Simulation summary

trigonal As1 Na1 Se1 Te1 (No. 156); LDA; calculated E_g (direct): 0.661 eV
orthorhombic Bi2 Se3 (No. 62), (010) biaxial strain, ε = -1.5%; HSEsol; calculated E_g (direct): 1.302 eV; vs measured: unstrained Bi2 Se3 (R-3m): band gap = 0.3 eV (298 K)
SnHf2N4 (Imma); PBE0@PBE; calculated E_g (direct): 3.478 eV
monoclinic Ga1 In1 O3 (No. 8); PBE0@PBE; calculated E_g (direct): 3.576 eV; vs measured: Ga1 In1 O3 (β-Ga2O3 type, C2/m): band gap = 3.3 eV (approximate)
hexagonal Mo1 S4 W1 (No. 187); HSE; calculated E_g (direct): 2.016 eV; vs measured: Mo0.5W0.5S2 (alloy, 2H, P63/mmc): smallest direct gap = 1.94 eV (80 K, reflectance spectroscopy)
tetragonal Br1 Cs1 I1 K1 (No. 99), (100) biaxial strain, ε = +1%; HSE06@PBE; calculated E_g (direct): 5.010 eV
3R-MoS2 (No. 160), at p = 2 GPa; TASK; calculated E_g (direct): 2.022 eV
W2TeO9 (P4/mmm), -1% biaxial strain in the (001) plane; r²SCAN; calculated E_g (direct): 2.042 eV
monoclinic Hf1 O7 Y2 Zr1 (No. 8); GGA-PBE; calculated E_g (direct): 4.667 eV
Al2Ge2O5 (P-3m1), on the lattice of Sc2Ge2O5; rev-vdW-DF2; calculated E_g (direct): 0.879 eV
trigonal Ge1 Si1 (No. 156); LDA; calculated E_g (direct): 0.700 eV
tetragonal Bi2 O2 Se1 (No. 139); GGA-PBE; calculated E_g (direct): 1.322 eV
cubic Cl6 K2 Rb1 Sb1 (No. 225); LAK; calculated E_g (direct): 3.786 eV
rhombohedral Ge1 Mg2 O6 Sn1 (No. 146), +1.6% [1-100] uniaxial strain; vdW-DF-C09; calculated E_g (direct): 3.170 eV
trigonal Hf1 S1 Se1 (No. 156), (0001) biaxial strain, ε = +3%; GW (G0W0@LDA); calculated E_g (direct): 2.301 eV
Zn4SSeTe2 (P3m1); LDA; calculated E_g (direct): 0.475 eV
orthorhombic O3 Pb1 Rb2 (No. 36), constrained to the Cs2PbO3 lattice; r²SCAN; calculated E_g (direct): 1.556 eV
Hf3N4 (I-43d); PBE0; calculated E_g (direct): 3.689 eV; vs measured: Hf3N4 (cubic (c-Hf3N4), I-43d): band gap = 1.8 eV
wurtzite ZnSe; PBE0@PBE; calculated E_g (direct): 2.878 eV; vs measured: band gap = 2.8 eV (wurtzite, 300 K, direct)
Ge1 Sb2 Te4, 2D form; HSE06@PBE; calculated E_g (direct): 0.892 eV
CdZnSn2O6 (R3); GGA-PBE; calculated E_g (direct): 1.172 eV
monoclinic Al1 As2 Ga3 P2 (No. 8), -0.75% [001] uniaxial strain; HSEsol; calculated E_g (direct): 1.885 eV
CdZn2Ga2O6 (R3m); HSE03; calculated E_g (direct): 1.549 eV
α-LiAlO2 (R-3m), +2.4% uniaxial strain along [1-100], other dimensions held; GW (G0W0@PBE); calculated E_g (direct): 8.558 eV
monoclinic Cd1 O4 Sn3 (No. 12); LDA; calculated E_g (direct): 1.012 eV
Bi2 Ge1 S2 Te2, 2D form, uniaxially strained in-plane by +3.2%, normal to a shortest lattice vector; HSE; calculated E_g (direct): 1.502 eV
rhombohedral C2 Pb1 Si1 (No. 160), (0001) biaxial strain, ε = -3%; PBE0@PBE; calculated E_g (direct): 1.868 eV
Mo4S6SeTe (Pm), at 8 GPa; GFN1-xTB (tight binding); calculated E_g (direct): 1.177 eV
Cd4HgS5 (I-4m2); PBE0; calculated E_g (direct): 2.183 eV
rhombohedral Ge2 H2 O3 (No. 148), +1.5% [11-20]/[1-100] shear strain; GLLB-SC; calculated E_g (direct): 7.745 eV
monoclinic F6 Lu1 Sc1 (No. 10), constrained to the YLuF6 lattice; GGA-PBE; calculated E_g (direct): 4.928 eV
Zr3Ge3N8 (R3); GGA-PBEsol; calculated E_g (direct): 1.268 eV